Calculated properties

| crystal | space group | case | method | remark | result | experimental value |
|---|---|---|---|---|---|---|
| rhombohedral Zr₂Ti₂Ru₃N₇ (zirconium titanium ruthenium nitride) | R3m | ε_biax = -0.5% in the (0001) plane | r²SCAN | - | εzz (z normal to the (0001) plane) 0.590 % | - |
| Ti7Pb | I4/mmm | - | r²SCAN | - | near-Fermi-level density of states (DOS, window half-width ≈ 0.2 eV) 1.174 states/eV per atom | - |
| monoclinic Na₂Sb₂SeS₃ | C2/m | - | r2SCAN+D3(BJ) | doubtful: it includes the strain energy of another functional's geometry | E_f -0.80 eV atom⁻¹ | - |
| cubic Ni₂SiGe | Fm3̄m | P = 4 GPa | LDA | - | volume 11.3 Å3/atom | - |
| orthorhombic Cr₂Se₂ClI | Pmm2 | ε_biax = +1% in the (001) plane | MVS | - | highest spin moment of any atom 3.266 μ_B | - |
| cubic Nb₆WSi (niobium tungsten silicide) | Pm3̄ | in the unit cell of V₆WSi | PBEsol+DMFT | - | largest long-lived d-shell local moment in the paramagnetic state 0.034 μ_B; maximum instantaneous local moment of a d shell 1.703 μ_B; effective mass enhancement 1.066 | - |
| rhombohedral NbRuCoAl₉ intermetallic | R3 | - | PBEsol | - | magnetization M 0.12 Bohr magnetons per atom | - |
| trigonal CsHgCoH₆ (cesium mercury cobalt hydride) | P312 | P = 3 GPa | HSE06 | - | volume 12.8 Å3/atom | - |
| tetragonal TaV₂Ge₂ (tantalum vanadium germanide) | P4/mbm | - | LDA | - | near-Fermi-level density of states (DOS, window half-width ≈ 0.2 eV) 0.875 states/eV per atom | - |
| orthorhombic Cu₂GaAlSe₄ (copper gallium aluminum selenide) | Aem2 | - | PET-OMat-S (machine-learned potential) | - | E_f -0.52 eV atom⁻¹ | - |
| hexagonal GaTi₄C₂S | P6̄m2 | - | PBEsol | - | near-Fermi-level density of states (DOS, window half-width ≈ 0.2 eV) 0.287 states/eV per atom; polycrystalline shear modulus in the Voigt-Reuss-Hill approximation 130.8 GPa; polycrystalline Young's modulus (Hill) 311.1 GPa; elastic stiffness c11 342.6 GPa; elastic stiffness c12 76.95 GPa; elastic stiffness c13 87.20 GPa | - |
| tetragonal MgTaAu₆ intermetallic | P4/mmm | - | HISS | - | near-Fermi-level density of states (DOS, window half-width ≈ 0.2 eV) 0.354 states/eV per atom; polycrystalline shear modulus in the Voigt-Reuss-Hill approximation 35.48 GPa; polycrystalline Young's modulus (Hill) 98.36 GPa; elastic stiffness c11 172.1 GPa; elastic stiffness c12 135.2 GPa; elastic stiffness c13 127.6 GPa | - |
| ZrTaMo2S8 | Pmm2 | +1% biaxial strain in the (010) plane | r2SCAN+rVV10 | - | lattice constant a 3.334 Å; b 12.22 Å; cell length c 5.827 Å; ρ_calc 5.039 g/cm³; average distance from each atom to its closest neighbor 2.446 Å; distance from zirconium to the closest atom in its first coordination shell 2.516 Å | - |
| rhombohedral KPdF₆ (potassium palladium fluoride) | R3̄m | ε_[11̄00] = -1.2%, uniaxial | MACE-MPA-0 (machine-learned potential) | - | strain-induced change in total energy 0.050 meV/atom; uniaxial stress (+ tensile, − compressive) -0.072 GPa | - |
| monoclinic C₆H₁₄N₂ | P2₁/c | ε_biax = +1.5% in the (001) plane | rVV10 | - | mh* (harmonic average over directions) 2.119 m₀; strain-induced change in total energy 0.175 meV/atom; mean in-plane stress (negative in compression) 0.242 GPa | - |
| orthorhombic CoNiSi (cobalt nickel silicide) | Pnma | P = 20 GPa | mTASK | - | near-Fermi-level density of states (DOS, window half-width ≈ 0.4 eV) 0.656 states/eV per atom | - |
| In2TeSe | P-6m2 | P-6m2 order with 0% unlike pairs | r2SCAN+D3(BJ) | - | volume 32.6 Å3/atom | - |
| tetragonal Ga₂CuPS₂ | I4̄m2 | - | LDA | without LO-TO splitting | top zone-centre optical mode 386 cm^-1 | - |
| TaV2C2 | Cmc21 | - | r²SCAN | - | volume 10.7 Å3/atom | - |
| InGa3P2Sb2 | Cmm2 | - | SG4 | - | volume 25.3 Å3/atom | - |
| cubic USb (uranium antimonide) | Fm3̄m | - | r²SCAN | - | volume 32.1 Å3/atom | volume = 29.85 Å³/atom (diffraction) |
| ZnTl3AsSe4 | P1 | on the lattice of ZnIn3AsSe4 | PBE0 | - | computed minimum direct band gap 1.373 eV | - |
| hexagonal W₃NbSe₆Te₂ | P6̄m2 | ε_[11̄00] = -1.6%, uniaxial | r2SCAN+D3(BJ) | - | near-Fermi-level density of states (DOS, window half-width ≈ 0.4 eV) 0.243 states/eV per atom; strain-induced change in total energy 0.732 meV/atom; uniaxial stress (+ tensile, − compressive) -1.380 GPa | - |
| cubic NbRh₂ intermetallic | Fd3̄m | in the unit cell of NbCo₂ | rSCAN | - | near-Fermi-level density of states (DOS, window half-width ≈ 0.2 eV) 1.090 states/eV per atom | - |
| trigonal Rh₃Zn₂Sb (rhodium zinc antimonide) | P3̄m1 | - | r²SCAN | - | lattice constant a 4.347 Å; cell length c 5.329 Å; ρ_calc 10.68 g/cm³; average distance from each atom to its closest neighbor 2.594 Å; distance from antimony to the closest atom in its first coordination shell 2.648 Å; longest Sb–X distance (X = first-shell neighbor) 2.665 Å | - |
| trigonal Ta₆PdSn intermetallic | P3 | - | PBEsol | - | volume 17.6 Å3/atom | - |
| monoclinic In₄Se₅S₃ | Cm | Cm ordering, 33% unlike pairs | rVV10 | - | E_f -0.40 eV atom⁻¹ | - |
| RuFe3Ga4 | P4/mmm | - | PBEsol | without LO-TO splitting | top zone-centre optical mode 257 cm^-1 | - |
| ZrSe3 | P21/m | +1% biaxial strain in the (001) plane | r2SCAN+D3(BJ) | - | lattice constant a 5.480 Å; b 3.797 Å; cell length c 9.426 Å; ρ_calc 5.606 g/cm³; average distance from each atom to its closest neighbor 2.541 Å; distance from zirconium to the closest atom in its first coordination shell 2.737 Å | ZrSe3 (P21/m): a = 5.415, b = 3.753, c = 9.473 Å (295 K, powder X-ray diffraction, on the paper's own axes) |
| tetragonal SbPTe | P4/nmm | - | HSE06+D3(BJ) | doubtful | near-Fermi-level density of states (DOS, window half-width ≈ 0.2 eV) 0.438 states/eV per atom | - |
| Zr3TeS5 | P31m | - | r2SCAN+D3(BJ) | - | volume 24.7 Å3/atom | - |
| monoclinic KAuCl₄ (potassium gold chloride) | P2₁/c | ε_[010] = +2.4%, uniaxial | WC | doubtful | mh* (harmonic average over directions) 3.044 m₀ | - |